First-principles data

* LiInS2 (P3m1): DFT (LDA) hole mass (harmonic mean over directions) 0.720 m_e, shear modulus (Hill average) 15.54 GPa, Young's modulus (Hill average) 41.46 GPa, elastic constant C11 74.13 GPa, elastic constant C12 38.75 GPa
* FeMn (No. 123), -1.5% biaxial strain in the (100) plane: MEAM (force field) (remark: without LO-TO splitting) highest zone-center phonon 215 cm-1
* Bi2ClLuO4 (No. 123): DFT-PBE volume 16.8 Å³/atom [lab value: volume = 16.18 Å³/atom (diffraction)]
* O4Sc2Zn (No. 160): DFT-PBE computed band gap 2.80 eV